## tetragonal Ni5Fe2Pt3 [#123], constrained to the Mn3Fe2Ni5 lattice
WC results
density of states within about 0.2 eV of the Fermi energy: 1.110 states/eV per atom
spin polarization around the Fermi energy: -27.05 %
maximum site-projected spin moment: 2.784 Bohr magnetons

## cubic Ag3Ta [#221], +3% strain along [111], no Poisson relaxation
LDA results
density of states within about 0.2 eV of the Fermi energy: 1.936 states/eV per atom

## hexagonal NbTa2N3 [#174]
LAK results
density of states within about 0.2 eV of the Fermi energy: 0.082 states/eV per atom

## L10 PdPt [#123], ε_biax = -0.5% in the (001) plane
PBEsol results
density of states within about 0.2 eV of the Fermi energy: 1.822 states/eV per atom
strain energy: 0.627 meV/atom
average in-plane stress (σ_xx + σ_yy)/2 (tensile > 0): -1.139 GPa

## tetragonal Ni2Pt [#139], uniaxial [110] strain of -1.6%
PBE results
density of states within about 0.2 eV of the Fermi energy: 1.583 states/eV per atom
mean Fermi speed: 2.847 10⁵ m/s
spin polarization around the Fermi energy: -70.83 %
maximum site-projected spin moment: 0.708 Bohr magnetons
strain energy: 1.825 meV/atom
longitudinal stress in uniaxial tension (+) or compression (−): -2.730 GPa

## rhombohedral InCu [#166]
PBEsol results
density of states within about 0.2 eV of the Fermi energy: 0.358 states/eV per atom
mean Fermi speed: 12.04 10⁵ m/s
total energy with respect to the Imma structure: 68.66 meV/atom

## ZrRu3C [Pm-3m]
r2SCAN results
density of states within about 0.2 eV of the Fermi energy: 0.293 states/eV per atom

## monoclinic W4Ta [#12], ε_biax = +1.2% in the (001) plane
PBE results
density of states within about 0.2 eV of the Fermi energy: 0.378 states/eV per atom
strain energy: 6.677 meV/atom
average in-plane stress (σ_xx + σ_yy)/2 (tensile > 0): 5.317 GPa

## fluorite-type platinum dialuminide
r2SCAN results
density of states within about 0.2 eV of the Fermi energy: 0.377 states/eV per atom
mean Fermi speed: 10.30 10⁵ m/s

## orthorhombic LaSr [#65]
AM05 results
density of states within about 0.2 eV of the Fermi energy: 1.595 states/eV per atom
mean Fermi speed: 2.490 10⁵ m/s

## RuNbO4 [Cmmm], -2.4% biaxial strain in the (001) plane
r2SCAN results
density of states within about 0.2 eV of the Fermi energy: 0.463 states/eV per atom
spin polarization around the Fermi energy: -72.92 %
maximum site-projected spin moment: 0.828 Bohr magnetons

## ZrWTi2C4 [R-3m]
PBEsol results
density of states within about 0.2 eV of the Fermi energy: 0.280 states/eV per atom

## D022 Mn3Ga [I4/mmm], +1% uniaxial strain along [100]
PBEsol results
density of states within about 0.2 eV of the Fermi energy: 0.865 states/eV per atom
mean Fermi speed: 2.800 10⁵ m/s
spin polarization around the Fermi energy: -48.80 %
maximum site-projected spin moment: 2.493 Bohr magnetons
strain energy: 0.162 meV/atom
longitudinal stress in uniaxial tension (+) or compression (−): 0.487 GPa
experiment: unstrained Mn3Ga (I4/mmm): ordered moment 2 μB (powder, for Mn, neutron diffraction)

## cubic CoV3 [#223]
revPBE results
remark: doubtful
density of states within about 0.2 eV of the Fermi energy: 0.750 states/eV per atom

## NiAs-type NbS [P63/mmc]
PW91 results
density of states within about 0.2 eV of the Fermi energy: 1.325 states/eV per atom
mean Fermi speed: 2.849 10⁵ m/s

## TiW [Cmmm]
LDA results
density of states within about 0.2 eV of the Fermi energy: 1.299 states/eV per atom
mean Fermi speed: 4.340 10⁵ m/s

## cubic BiNb6Sb [#200], under +3% shear between [001] and [110]
PBEsol results
density of states within about 0.2 eV of the Fermi energy: 0.512 states/eV per atom
strain energy: 3.777 meV/atom
shear stress: 2.130 GPa

## ScCd [Pm-3m], on the lattice of ScPt
rev-vdW-DF2 results
density of states within about 0.2 eV of the Fermi energy: 1.160 states/eV per atom
mean Fermi speed: 2.968 10⁵ m/s

## VReIr6 [P-6m2]
PBE results
density of states within about 0.2 eV of the Fermi energy: 0.677 states/eV per atom

## monoclinic Ni3CoGe2Si2 [#6], ε_biax = +3% in the (001) plane
PBE results
density of states within about 0.2 eV of the Fermi energy: 0.317 states/eV per atom

## cubic elemental bismuth (Bi) [#229]
r2SCAN results
density of states within about 0.2 eV of the Fermi energy: 0.637 states/eV per atom
mean Fermi speed: 13.88 10⁵ m/s

## rhombohedral TiNbCAl [#160], constrained to the TiNbCSi lattice
LDA results
density of states within about 0.2 eV of the Fermi energy: 0.341 states/eV per atom
mean Fermi speed: 3.345 10⁵ m/s

## Cr3Fe3Sn2 [P-6m2], -2% uniaxial strain along [0001]
PBE results
density of states within about 0.2 eV of the Fermi energy: 0.721 states/eV per atom
spin polarization around the Fermi energy: 22.65 %
maximum site-projected spin moment: 2.183 Bohr magnetons
strain energy: 4.606 meV/atom
longitudinal stress in uniaxial tension (+) or compression (−): -4.993 GPa

## trigonal ordered W0.5Mo0.5N [#164], ε_biax = -0.5% in the (0001) plane
PW91 results
density of states within about 0.2 eV of the Fermi energy: 0.451 states/eV per atom
mean Fermi speed: 7.210 10⁵ m/s